First-principles data

3R-MoSe2 (R3m), +2% biaxial strain in the (0001) plane by PBE+D3(BJ) → calculated smallest direct gap 1.346 eV; vs measured: unstrained MoSe2 (P63/mmc): smallest direct gap = 1.55 eV (single crystal, 300 K, A exciton transition energy, exciton binding not added, piezoreflectance)
InGaAsSb (Pmm2), -1.2% [100] uniaxial strain by DFT-PBE → volume 29.6 Å³/atom
BaCaMg₄P₄ (P2/m), +2% (100) biaxial strain by DFT-r2SCAN → mean electron effective mass 0.38 m_e
ordered Ge₀.₅Si₀.₅O₂ (C2), -0.8% (001) biaxial strain by DFT (LDA) → lattice constant a 4.853 Å, lattice constant b 8.801 Å, lattice constant c 8.283 Å, density 3.093 g/cm³, mean distance to the nearest neighbour 1.641 Å, shortest distance from Si to its first shell of neighbours 1.603 Å
TlAl2CAs (P4mm), +3% biaxial strain in the (001) plane by DFT (LDA) (remark: doubtful: the gap is so narrow that the bands may be crossed or inverted) → calculated band gap 0.05 eV
SnReS2Te2 (P-6m2) by PBE+D3(BJ) → calculated band gap 0.00 eV
LaCo₁₂B₆ (R3̄m) by DFT-PBE → net magnetic moment 0.36 μB/atom; vs measured: saturation moment per atom = 0.285 μB (4 K, at 2 T)
AuB3O6 (C2) by DFT-PBE → mean distance from the Au site to its 6 nearest neighbours 2.210 Å
Mg₂TlCd (F4̄3m) by PBEsol+D3(BJ)-ATM (remark: doubtful) → mean Fermi velocity 11.96 10⁵ m/s
Cd3SeTe2 (P-3m1) by DFT-PBEsol → density 7.294 g/cm³, mean distance to the nearest neighbour 2.918 Å, lattice constant a 4.138 Å, lattice constant c 10.31 Å, mean distance from the Cd site to its 6 nearest neighbours 2.944 Å
Sn₃As₂ (Pn3̄m), under an applied pressure of 1.5 GPa by DFT-r2SCAN (remark: doubtful: the k-mesh, or the interpolation on it, may be too coarse) → density of states within about 0.2 eV of the Fermi level 0.273 states/eV per atom
Fe3Co2Pd5 (C2/m), +1.6% biaxial strain in the (100) plane, other dimensions held by DFT-PBE → net magnetic moment 1.46 μB/atom
ordered Si₀.₅Ge₀.₅ (Pmma), (100) in-plane biaxial strain of -3%, no out-of-plane cell relaxation by DFT-PBEsol → mean distance to the nearest neighbour 2.335 Å, shortest distance from Ge to its first shell of neighbours 2.341 Å, longest distance from Ge to its first shell of neighbours 2.395 Å
hcp Sc (P6₃/mmc), +0.75% (101̄0) biaxial strain by rVV10 → density of states within about 0.2 eV of the Fermi level 2.077 states/eV per atom, mean Fermi velocity 2.244 10⁵ m/s
AgBS₂ (I4̄2d) by DFT-PBE → hole mass (harmonic mean over directions) 0.831 m_e
Y₂SSe₂ (P6̄m2) by DFT-PBE → volume 30.1 Å³/atom
BaMgOS (Cmcm) by MACE-MPA-0 (machine-learned potential) → volume 21.0 Å³/atom
ordered TiSe₀.₅S₀.₅ (Imm2) by DFT (LDA) → volume 15.3 Å³/atom
SrBaTi₂O₆ (Fm3̄m) by PBE+U → calculated band gap 2.12 eV; vs measured: Ba0.5Sr0.5TiO3 (alloy, Pm-3m): optical gap = 3.05 eV (film, spin-coated at 5500 rpm on Si, annealed at 850 C, Tauc plot from reflectance)
ordered Zr₀.₂₅Ti₀.₇₅N (I4/mmm) by PET-OMAD-S (machine-learned potential) → formation energy -1.91 eV/atom
W3MoSe8 (P-6m2), at 4 GPa by HSE06@PBE → calculated band gap 1.00 eV
RhAgCd₄ (I4/mmm) by DFT-PBE → volume 22.8 Å³/atom
In₄Ga₃AlN₈ (Pm) by MACE-MPA-0 (machine-learned potential) (remark: without LO-TO splitting) → highest zone-center phonon frequency 667 cm-1
PdNiGe₂ (Pmn2₁), [001] axis strained by +4.5%, remaining dimensions unchanged by MACE-MPA-0 (machine-learned potential) → energy relative to the unstrained cell 13.47 meV/atom, uniaxial stress, positive in tension 5.988 GPa
NiSi₂ (Fm3̄m) by DFT (LDA) → density of states within about 0.2 eV of the Fermi level 0.303 states/eV per atom, mean Fermi velocity 7.005 10⁵ m/s
Mo (Im3̄m) by DFT-PBE → volume 15.8 Å³/atom; vs measured: volume = 15.59 Å³/atom (diffraction)
LiGa₂ (Fm3̄m) by PET-OMAD-S (machine-learned potential) (remark: without LO-TO splitting) → highest zone-center phonon frequency 419 cm-1
NbMoCN (P3m1) by rSCAN → density of states within about 0.2 eV of the Fermi level 0.296 states/eV per atom, mean Fermi velocity 3.393 10⁵ m/s
Ca₂FeO₂Cl₂ (I4/mmm) by DFT-r2SCAN → density of states within about 0.2 eV of the Fermi level 0.197 states/eV per atom, spin polarisation near the Fermi level -68.80 %, largest spin moment on one atom 3.283 μB
tetragonal BaTiO₃ (P4mm) by DFT-PBEsol → formation energy -3.23 eV/atom; vs measured: formation enthalpy = -1659.8 kJ/mol (298 K)
Zr₂Nb₆C₃N₅ (P3m1), -1.5% (0001) biaxial strain by DFT-PBE → strain normal to the (0001) plane 0.842 %
CdCoTe₂ (R3m) by optB88-vdW (remark: not the ground state) → volume 29.4 Å³/atom